Simulation summary

crystal  space group  lab value  theory  volume [Å³/atom]
Ti2AlN  P63/mmc  -  optB88-vdW  13
CaB6 (calcium hexaboride)  Pm-3m  volume 10.21 Å³/atom (diffraction)  vdW-DF3-opt2  10
Al20Ti2La  Fd-3m  volume 17.52 Å³/atom (298 K, diffraction)  r2SCAN+D4  17
corundum-type Mg4Ta2O9  P-3c1  volume 10.82 Å³/atom (diffraction)  rev-vdW-DF2  11
hauerite (manganese disulfide)  -  volume 18.76 Å³/atom (diffraction)  PET-OMat (a learned potential that was trained on PBE), at its own relaxed structure and not DFT's  19
rock-salt PbSe  Fm-3m  volume 28.71 Å³/atom (diffraction)  PET-OMat (a learned potential that was trained on PBE), at its own relaxed structure and not DFT's  30
Nd2Te3 (neodymium(III) telluride)  Pnma  volume 31.72 Å³/atom (153 K, diffraction)  optB88-vdW  33
filled skutterudite Fe4CeP12  -  -  RPBE  14
α-CdSO4  Pmn21  volume 12.12 Å³/atom (diffraction)  AM05  13
CsYHgSe3  Cmcm  volume 30.65 Å³/atom (153 K, diffraction)  revPBE  35
FeB-type hafnium monosilicide  -  volume 16.97 Å³/atom (diffraction)  SCAN  17
δ-tungsten carbide  -  volume 10.38 Å³/atom (300 K, diffraction)  revPBE  11
Th3N4 (thorium(IV) nitride)  R-3m  volume 16.96 Å³/atom (diffraction)  rev-vdW-DF2  17
ZnNa2Ge2S6  Cc  volume 22.68 Å³/atom (293 K, diffraction)  r2SCAN+D4  23
NaCl-type lithium iodide  -  volume 27.00 Å³/atom (diffraction)  r2SCAN+D4  27
PrPt2  Fd-3m  volume 19.09 Å³/atom (diffraction)  MS2  19